Q: What does r2SCAN+U give for orthorhombic NaMnAsO$_{4}$ (space group Imma)?
A: The net magnetic moment is 0.00 μB/atom.

Task: estimate the r2SCAN+rVV10 result for tetragonal K$_{2}$FeTcS$_{4}$ (space group P4$_{2}$22).
Answer: formation energy -0.90 eV/atom

Task: estimate the GGA-PBEsol result for tetragonal YZrSb (space group I4/mmm).
Answer: net magnetic moment 0.00 μB/atom

Q: What does GGA-PBEsol give for antifluorite Na$_{2}$Te?
A: The change of the gap with temperature near 300 K at a fixed lattice is -0.641 meV/K, the electronic permittivity in PBEsol is 4.5, the static permittivity in PBEsol is 7.9 and the mean energy of the polar phonons in PBEsol is 22 meV.

Q: What does r²SCAN give for LiMnP (space group Imma)?
A: The net magnetic moment is 0.00 μB/atom.

Q: What does G0W0@r2SCAN give for AlFr3Cl6 (space group P4_2/m) (start: r²SCAN)?
A: The least direct gap by G0W0 from r2SCAN is 7.36 eV and the excess of the least direct gap over the band gap by G0W0 from r2SCAN is 0.02 eV.

Q: What does the learned potential PET-MAD, at its own relaxed structure and not DFT's give for triclinic SnB$_{6}$O$_{4}$N$_{4}$ (space group P1)?
A: The volume, as a learned potential alone relaxes it is 10.89 Å³ per atom, the formation energy, as a learned potential alone relaxes it is -1.732 eV per atom and the energy above rivals, as a learned potential alone relaxes it is 53 meV per atom.

Task: estimate the vdW-DF-cx result for w-BN (space group P63mc).
Answer: density 3.47 g/cm³ and energy above competing phases 19 meV/atom
As measured, it has a density of 3.48 g/cm³ (wurtzite, 300 K).

Q: What does HSE give for orthorhombic NbI$_{4}$ (space group Cmc2$_{1}$)?
A: The calculated least direct gap is 1.01 eV.

Q: What does isotropic Eliashberg theory in PBEsol give for cubic NaTl$_{3}$ (space group Pm$\bar{3}$m)?
A: The superconducting temperature by isotropic Eliashberg theory is 4.7 K.

Q: What does r²SCAN give for hexagonal CaAgP (space group P$\bar{6}$2m)?
A: The calculated band gap is 0.00 eV.

Task: estimate the r2SCAN+U+rVV10 result for FeTiO3 (space group P-1).
Answer: volume 10.5 Å³/atom
Measurements on FeTiO3 (R-3) find a volume of 10.53 Å³/atom (diffraction).